Computed values

crystal; space group; theory; E_f [eV atom⁻¹]; measured
La₄FeSb₂Se₁₀; Pbcm; r²SCAN+D4; -1.51; -
tin hexaselenohypodiphosphate; P2₁/c; PBE0; -0.28; -
Ru₂TiGe; Fm3̄m; HSE06 hybrid DFT; -0.97; -
tellurium(IV) chloride; C2/c; PBE+D3; -0.74; formation enthalpy = -326.4 kJ/mol (298 K)
CaAl2Si2O7(OH)2·H2O; Cmcm; PBE+D3; -2.42; formation enthalpy = -1165.2 kcal/mol for CaAl2Si2O8(H2O)2 (lawsonite, 298 K)
calcite-type gallium orthoborate; -; PBE0; -2.24; -
beta-germanium(IV) nitride; -; vdW-DF2; 0.16; Ge3N4 (phase not stated): formation enthalpy = -15.1 kcal/mol (298 K)
RuGa₂; Fddd; r²SCAN-L; -0.38; formation enthalpy = -123 kJ/mol (give or take 0.017, by direct synthesis calorimetry)